{"formula": "UPS", "sg": "P4/nmm, #129", "xc": "PBEsol+U", "cell volume per atom [Å3/atom]": 19.6, "experimental value": "volume 19.34 Å³/atom (diffraction)"}
{"formula": "BaRh3Cu2", "sg": "P6/mmm, #191", "xc": "r2SCAN meta-GGA", "cell volume per atom [Å3/atom]": 17.3}
{"formula": "C9Fe3O9Te2", "sg": "P-1, #2", "xc": "r²SCAN+rVV10", "cell volume per atom [Å3/atom]": 16.3, "experimental value": "volume 17.23 Å³/atom (diffraction)"}
{"formula": "PtPd2Al", "sg": "Fmmm, #69", "xc": "r2SCAN meta-GGA", "cell volume per atom [Å3/atom]": 14.7}
{"formula": "C4H10N2O4", "sg": "Pccn, #56", "case": "-2% biaxial strain in the (010) plane", "xc": "r²SCAN+D3(BJ)-ATM", "cell volume per atom [Å3/atom]": 8.2, "experimental value": "unstrained C4H10N2O4 (Pccn): volume 8.60 Å³/atom (293 K, diffraction)"}
{"formula": "Cu3Au-type Pt3Sn", "case": "+2% uniaxial strain along [111]", "xc": "AM05", "cell volume per atom [Å3/atom]": 16.1, "experimental value": "unstrained Pt3Sn (Pm-3m): volume 16.00 Å³/atom (diffraction)"}
{"formula": "MoPd2", "sg": "Immm, #71", "xc": "r2SCAN meta-GGA", "cell volume per atom [Å3/atom]": 14.8}
{"formula": "Cu2CdGeSe3Te", "sg": "Cm", "xc": "DFT (PBEsol)", "cell volume per atom [Å3/atom]": 23.9}
{"formula": "OsS2Br12", "sg": "C2/m", "case": "at 1 GPa", "xc": "r²SCAN+rVV10", "cell volume per atom [Å3/atom]": 29.0}
{"formula": "Hf2Te", "sg": "C2/m", "case": "+1% biaxial strain in the (001) plane", "xc": "DFT (PBEsol)", "cell volume per atom [Å3/atom]": 23.4}
{"formula": "Ti3Mg5", "sg": "Pmmm, #47", "xc": "PET-OMat-S (machine-learned potential)", "cell volume per atom [Å3/atom]": 20.0}
{"formula": "Cu2CdSiS2Te2", "sg": "C2, #5", "xc": "DFT (PBEsol)", "cell volume per atom [Å3/atom]": 22.6}
{"formula": "Sc2Cr2CSi2", "sg": "C2/m, #12", "case": "+3% uniaxial strain along [001]", "xc": "DFT (PBEsol)", "cell volume per atom [Å3/atom]": 14.0}
{"formula": "MoN", "sg": "P63/mmc, #194", "case": "-1% biaxial strain in the (11-20) plane", "xc": "CHGNet 0.3.0 (machine-learned potential)", "cell volume per atom [Å3/atom]": 10.2, "experimental value": "unstrained MoN (P63mc): volume 10.01 Å³/atom (diffraction)"}
{"formula": "Ta4Pt5Pd", "sg": "P4/mmm, #123", "case": "+4.5% uniaxial strain along [100]", "xc": "PBEsol+SOC", "cell volume per atom [Å3/atom]": 16.0}
{"formula": "SrCu", "sg": "R-3m, #166", "case": "+0.75% biaxial strain in the (0001) plane", "xc": "PET-OMat-S (machine-learned potential)", "cell volume per atom [Å3/atom]": 31.3}
{"formula": "ScInAl2N4", "sg": "P3m1", "case": "-3% uniaxial strain along [0001]", "xc": "PET-OMat-S (machine-learned potential)", "cell volume per atom [Å3/atom]": 12.8}
{"formula": "Zn3STe2", "sg": "P3m1, #156", "case": "+0.5% uniaxial strain along [1-100]", "xc": "HSE06 hybrid DFT", "cell volume per atom [Å3/atom]": 25.9}
{"formula": "Cd5Hg3S8", "sg": "P3m1, #156", "case": "P3m1 order with 12% unlike pairs", "xc": "DFT (PBEsol)", "cell volume per atom [Å3/atom]": 25.0}
{"formula": "PbCl2F3I", "sg": "Cmce, #64", "case": "at 0.5 GPa", "xc": "rVV10", "cell volume per atom [Å3/atom]": 21.4}
{"formula": "GaAlAsBi", "sg": "Pmn21, #31", "xc": "r²SCAN+rVV10", "cell volume per atom [Å3/atom]": 26.9}
{"formula": "sulvanite-type NbCu3Te4", "xc": "r2SCAN meta-GGA", "cell volume per atom [Å3/atom]": 26.5}
{"formula": "A15 Cr3Rh", "sg": "Pm-3n, #223", "xc": "HSE06 hybrid DFT", "cell volume per atom [Å3/atom]": 11.9}
{"formula": "La3BiSe2", "sg": "P-3m1, #164", "case": "at 1 GPa", "xc": "PET-OMat-S (machine-learned potential)", "cell volume per atom [Å3/atom]": 30.6}
{"formula": "α-CF4", "sg": "C2/c, #15", "case": "at 4 GPa", "xc": "r²SCAN+D3(BJ)", "remark": "doubtful: two programs disagree under rVV10", "cell volume per atom [Å3/atom]": 10.1, "experimental value": "CF4 (C2/c) at ambient pressure: volume 13.32 Å³/atom (diffraction)"}
{"formula": "RhZn2Ga", "sg": "P21/m, #11", "case": "-1% biaxial strain in the (001) plane", "xc": "r2SCAN meta-GGA", "cell volume per atom [Å3/atom]": 13.9}
{"formula": "orthorhombic tridymite (SiO2)", "sg": "C2221, #20", "xc": "DFT (PBEsol)", "cell volume per atom [Å3/atom]": 15.3, "experimental value": "volume 15.08 Å³/atom (diffraction)"}
{"formula": "W2AlInS8", "sg": "C2/m, #12", "case": "C2/m order with 100% unlike pairs", "xc": "r2SCAN meta-GGA", "cell volume per atom [Å3/atom]": 20.3}
{"formula": "LaCeCu2Ge2", "sg": "P-6m2, #187", "xc": "DFT-LDA", "cell volume per atom [Å3/atom]": 19.8}
{"formula": "Sr3In2Cu2O5Se2", "sg": "I4/mmm, #139", "xc": "r2SCAN meta-GGA", "cell volume per atom [Å3/atom]": 16.8}
{"formula": "CuBSSe", "sg": "Cc, #9", "case": "at 8 GPa", "xc": "DFT (PBEsol)", "cell volume per atom [Å3/atom]": 14.2}
{"formula": "URhGa", "sg": "P-62m, #189", "xc": "PET-OMat-S (machine-learned potential)", "cell volume per atom [Å3/atom]": 18.7}